Simulation summary

crystal  space group  case  theory  remark  result  lab value
Se  P3₁21, no. 152  pressure: 4 GPa  PBE0  doubtful: it includes the strain energy of another functional's geometry  relative enthalpy ΔH vs. the P3221 polymorph -0.340 meV atom⁻¹  -
TiO2(B)  C2/m  +1.2% uniaxial strain along [010]  DFT (PBE)  -  lattice constant a 12.23 angstrom; lattice constant b 3.805 angstrom; lattice parameter c 6.605 angstrom; mass per unit volume 3.607 g/cm3; average distance from each atom to its closest neighbor 1.870 angstrom; shortest bond length from O to its first coordination sphere 1.777 angstrom  TiO2 (C2/m): a = 12.179, b = 3.741, c = 6.525 Å (powder, diffraction, on the paper's own axes); unstrained TiO2 (TiO2(B), monoclinic, C2/m): density 3.73 g/cm³
Mg2SeS  P4/mmm  -  PET-OMat-S (machine-learned potential)  -  average volume per atom 19.4 Å³/atom  -
ZnGeN₂  P3m1, no. 156  under uniaxial strain of +2.4% in the [112̄0] direction  DFT (PBE)  without LO-TO splitting  ω_max(Γ) 736 cm⁻¹  unstrained ZnGeN2 (Pna21): highest zone-centre phonon 785.9 cm⁻¹ (single crystal, polarized micro-Raman)
TaNb₃CN₃  R3m, no. 160  -  MS2  -  average DOS within approximately ±0.2 eV of the Fermi level 0.406 states/eV per atom  -
CaCu5-type LaCo₅  P6/mmm, no. 191  under uniaxial strain of -0.5% in the [11̄00] direction  DFT (PBEsol)  -  magnetization M 1.14 μB/atom  unstrained LaCo5 (CaCu5 type, P6/mmm): saturation moment per atom 1.18 μB
Ta₂CoNiSi₂  R3m, no. 160  +1.12% [112̄0]/[11̄00] shear strain  DFT (PBE)  -  average DOS within approximately ±0.2 eV of the Fermi level 0.506 states/eV per atom  -
NaSbO₃  Pm3̄m, no. 221  -  DFT (LDA)  without LO-TO splitting  ω_max(Γ) 772 cm⁻¹  -
FeZn₁₃  C2/m, no. 12  (001) biaxial strain, ε = +1%  AM05  -  average volume per atom 13.4 Å³/atom  unstrained FeZn13 (C2/m): volume 14.66 Å³/atom (293 K, diffraction)
Na₂Mn₂Ga₂O₇  P3̄m1, no. 164  -  DFT (r2SCAN)  -  magnetization M 0.61 μB/atom  -
SbBr₄  Imma, no. 74  lattice parameters set to SbI₄ values  vdW-DF  -  calculated bandgap energy 0.00 eV  -
WPCl  P6̄m2, no. 187  pressure: 2 GPa  PBE+D3(BJ)  -  lattice constant a 2.992 angstrom; lattice parameter c 12.69 angstrom; mass per unit volume 8.448 g/cm3; average distance from each atom to its closest neighbor 2.495 angstrom; shortest bond length from P to its first coordination sphere 2.476 angstrom; longest P–neighbour distance in the first coordination sphere 2.476 angstrom  -
Sn₂Si₃Ge₅  R3m, no. 160  -  r2SCANh  doubtful: the step to a band edge, which was taken from another method's bands, may not hold here  calculated bandgap energy 0.28 eV  -
Au₃CuSn₄  P2/m, no. 10  -  PET-OMat-S (machine-learned potential)  -  formation energy from the elements -0.16 eV atom⁻¹  -
K2NiF4-type Sr₂HfO₄  -  (100) biaxial strain, ε = -1.6%  DFT (PBE)  -  lattice parameter c 12.62 angstrom; mass per unit volume 6.547 g/cm3; average distance from each atom to its closest neighbor 2.148 angstrom; shortest bond length from Sr to its first coordination sphere 2.372 angstrom; longest Sr–neighbour distance in the first coordination sphere 2.372 angstrom; (100) out-of-plane strain 0.765 %  -
SiGe  Cm, no. 8  -  PET-OMat-S (machine-learned potential)  -  average volume per atom 22.0 Å³/atom  -
Pb₄CCl₄  I4/mmm, no. 139  lattice parameters set to Cd₄CCl₄ values  DFT (r2SCAN)  doubtful  average DOS within approximately ±0.2 eV of the Fermi level 0.260 states/eV per atom  -
Li₂VO₃  Cc, no. 9  -  PET-OMat-S (machine-learned potential)  -  B_0 105 GPa  -
AgAu₃S₂  C2/m, no. 12  -  DFT (PBEsol)  -  calculated E_g^dir 0.470 eV  -
T2-V₅B₂Si  -  under uniaxial strain of +1.2% in the [100] direction  WC  -  calculated bandgap energy 0.00 eV  -
full-Heusler CrCo₂Si  -  -  AM05  -  magnetization M 1.00 μB/atom  -
Li₂TaNbO₆  Amm2, no. 38  (100) in-plane biaxial strain of +4.5%, no out-of-plane cell relaxation  DFT (PBEsol)  doubtful  average electron effective mass 3.02 mₑ  -
BiRuO₃  R3c, no. 161  (0001) biaxial strain, ε = -3.6%  PET-OMAD-S (machine-learned potential)  -  E_strain 30.69 meV atom⁻¹; average in-plane normal stress (+ tensile, − compressive) -10.79 GPa  -
Zr₂Ti₂CoPt  C2/m, no. 12  -  DFT (PBEsol)  -  shortest bond length from Co to its first coordination sphere 2.540 angstrom; longest Co–neighbour distance in the first coordination sphere 2.637 angstrom  -
Ga₃Al₃As₅Sb  P3m1, no. 156  (0001) in-plane biaxial strain of +2%, no out-of-plane cell relaxation  DFT (r2SCAN)  without LO-TO splitting  ω_max(Γ) 369 cm⁻¹  -
Ga5P2As3  Cm  +1.5% uniaxial strain along [100]  DFT (PBEsol)  -  average electron effective mass 0.05 mₑ  -
CoNi2Cu2  R3m  -  EAM (force field)  -  wavenumber of the lowest-lying optical phonon at the Brillouin zone centre (negative if imaginary) 74.91 cm⁻¹  -
Be₁₂Pt  I4/mmm, no. 139  under uniaxial strain of +2.25% in the [001] direction  CHGNet 0.3.0 (machine-learned potential)  -  average volume per atom 8.5 Å³/atom  -
Ga₄SeS₃  P3m1, no. 156  (0001) biaxial strain, ε = +1.2%  PBE+D3(BJ)  -  average volume per atom 22.9 Å³/atom  -
In₂PAs  P4̄m2, no. 115  pressure: 1 GPa  GW (G0W0 from PBE)  -  calculated bandgap energy 0.71 eV  -
wolframite-type NiWO₄  -  under uniaxial strain of +3% in the [100] direction, other dimensions fixed  B3LYP  not the ground state  calculated bandgap energy 3.64 eV  unstrained NiWO4 (monoclinic wolframite, P2/c): band gap 3.0 eV (powder, 300 K, optical absorption)
KNbO₃  Pm3̄m, no. 221  under uniaxial strain of -2.4% in the [111] direction, other dimensions fixed  DFT (PBE)  doubtful: the result may have an error that comes from the set-up or the analysis  average electron effective mass 0.39 mₑ  -